DFT results

1. ordered AgTe0.5S0.5 (space group Cmc2_1): HSE06 hybrid DFT calculated E_gap 0.00 eV
2. Tl2HfF6 (space group P-3m1): HSE06 hybrid DFT calculated E_gap 6.04 eV
3. Ti2BN (space group Cmcm): HSE06 hybrid DFT calculated E_gap 0.00 eV
4. Ba6SrZr(BO3)6 (space group R-3): r²SCAN+rVV10 calculated E_gap 4.70 eV
5. Bi3SbSe6 (space group R3m): HSE06 hybrid DFT calculated E_gap 0.67 eV
6. ZnBe3O4 (space group I-42m): HSE06 hybrid DFT calculated E_gap 6.37 eV
7. Hf12Sn3TcO32 (space group C2): HSE06 hybrid DFT calculated E_gap 3.80 eV
8. YWN3 (space group C2/c): HSE06 hybrid DFT calculated E_gap 3.39 eV
9. ErBiO3 (space group Ibca): HSE06 hybrid DFT (remark: 4f levels left out) calculated E_gap 3.13 eV
10. Ba2SrTeO6 (space group C2/m): HSE06 hybrid DFT calculated E_gap 5.35 eV
11. PrCrO3 (space group Pnma): HSE06 hybrid DFT (remark: 4f levels left out) calculated E_gap 4.41 eV [lab value: band gap = 3.2 eV (powder, diffuse reflectance)]
12. Rb2MgCl4 (space group I4/mmm): evGW0 calculated E_gap 8.58 eV
13. NaCN2H (space group Pbcm): evGW0 calculated E_gap 7.72 eV
14. LaMn3Rh4O12 (space group R-3): HSE06 hybrid DFT calculated E_gap 2.46 eV
15. (N3S4)(NO3) (space group P2_1/c): HSE06 hybrid DFT calculated E_gap 2.77 eV
16. BaZnOSe (space group Cmcm): HSE06 hybrid DFT calculated E_gap 3.00 eV
17. Sr3Te2O9 (space group P6_3/mmc): r2SCAN meta-GGA calculated E_gap 3.25 eV
18. C6O2F4 (fluoranil) (space group P2_1/c): an optimally tuned hybrid calculated E_gap 4.59 eV
19. P2Te2O9 (space group Cc): HSE06 hybrid DFT calculated E_gap 5.05 eV [lab value: band gap = 4.3 eV]
20. Ba2Sn3O8 (space group C2/m): DD-r²SCANH with spin-orbit coupling calculated E_gap 5.26 eV
21. MnIn15Sb8P8 (space group C2): HSE06 hybrid DFT calculated E_gap 0.00 eV
22. CdGeO3 (cadmium metagermanate) (space group C2/c): HSE06 hybrid DFT calculated E_gap 3.26 eV
23. NdPS (space group Pnma): HSE06 hybrid DFT (remark: 4f levels left out) calculated E_gap 0.78 eV
24. HgZn4S5 (space group R3m): HSE06 hybrid DFT calculated E_gap 1.96 eV